First-principles data

ordered W0.5Mo0.5Co3 [P-6m2]; PET-OMat-S (machine-learned potential); B0 242 GPa
B2 ScAl [Pm-3m]; GGA-PBEsol; B0 81 GPa
ordered InTe0.5Se0.5 [R3m]; optB88-vdW; B0 29 GPa
rock salt HfN [Fm-3m]; GGA-PBE; B0 272 GPa [observed: bulk modulus = 306 GPa (rock salt, from single-crystal elastic constants)]
ordered AlSe0.25S0.75 [Pm]; GGA-PBEsol; B0 31 GPa
ordered In0.6Ga0.4P [R3m]; PET-OMat-S (machine-learned potential); B0 64 GPa
B1 ScN; CHGNet 0.3.0 (machine-learned potential); B0 171 GPa [observed: bulk modulus = 221 GPa (powder, synchrotron XRD in a diamond anvil cell to 53.9 GPa)]
B2 HgLi; GGA-PBEsol; B0 41 GPa
InN [F-43m]; GFN1-xTB (tight binding); B0 77 GPa [observed: InN (wurtzite, P63mc): bulk modulus = 139 GPa (from measured elastic constants)]
ordered W0.5Mo0.5O2 [Cm]; PBE+D3(BJ); B0 106 GPa
Sn3SSeTe [P3m1]; r2SCAN+rVV10; B0 39 GPa
CdLaLiP2 [Pmmm]; PET-OMat-S (machine-learned potential); B0 58 GPa
Ca3O2Se [P-3m1]; SevenNet-0 (machine-learned potential); B0 67 GPa
ordered Sc0.75Al0.25N [R-3m]; r²SCAN; B0 224 GPa
antifluorite Mg2Sn [Fm-3m]; PET-OMAD-S (machine-learned potential); B0 43 GPa [observed: bulk modulus = 41 GPa]
VPd3 [Pm-3m]; GGA-PBEsol; B0 212 GPa [observed: VPd3 (I4/mmm): bulk modulus = 180.3 GPa (ultrasonic sound velocities at 10 MHz)]
AlGaInSb3 [Cm]; PET-OMat-S+D3(BJ) (machine-learned potential); B0 47 GPa
ZnNiS2 [C2/m]; PET-OMat-S (machine-learned potential); B0 58 GPa
AlNiTiCo [Pmmm]; PET-OMat-S (machine-learned potential); B0 155 GPa
Co7Nb4Ge6 [Im-3m]; SevenNet-0 (machine-learned potential); B0 199 GPa
Ta2LuScO8 [Imm2]; SevenNet-0 (machine-learned potential); B0 184 GPa
cubic CdTe; LDA; B0 45 GPa [observed: bulk modulus = 42 GPa (zincblende, powder, high-pressure XRD)]
bcc Fe; GGA-PBE; B0 196 GPa [observed: bulk modulus = 164 GPa (alpha (bcc), powder, 298 K, X-ray diffraction in diamond anvil cell)]
delta′-NbN, relaxed from the NiAs structure type; r²SCAN; B0 323 GPa [observed: NbN (hexagonal epsilon, P63/mmc): bulk modulus = 373 GPa (ceramic, 300 K, ultrasonic measurements)]